Simulation summary

Mg$_{2}$GeSiSb$_{4}$ in I$\bar{4}$
functional: r2SCAN+D3(BJ)-ATM
energy of formation: -0.11 eV per atom

Al$_{3}$CuNi$_{2}$ in Cmmm
functional: DFT (LDA)
energy of formation: -0.57 eV per atom

GaFeCo$_{2}$ in P4/mmm
functional: r2SCAN+rVV10
remark: doubtful: it includes the strain energy of another functional's geometry
energy of formation: -0.24 eV per atom
expt.: GaFeCo2 (Fm-3m): formation enthalpy -103.2 kJ/mol (powder, 298 K, high-temperature direct synthesis calorimetry)

SnHgAg$_{2}$S$_{2}$Se$_{2}$ in Fmm2
functional: PET-OMat-S (machine-learned potential)
energy of formation: -0.24 eV per atom

Ga$_{2}$O$_{3}$ in P6$_{3}$/mmc
functional: DFT-PBEsol
energy of formation: -1.86 eV per atom
expt.: Ga2O3 (β, monoclinic, C2/m): formation enthalpy -1089.1 kJ/mol

ScBa$_{2}$O$_{3}$Cl in P4/nmm
functional: DFT (LDA)
remark: doubtful: it includes the strain energy of another functional's geometry
energy of formation: -3.38 eV per atom

B4P2AsSb in P-4m2
functional: DFT (r2SCAN)
energy of formation: -0.10 eV per atom

In4AlAs2P3 in Imm2
functional: DFT-PBEsol
energy of formation: -0.25 eV per atom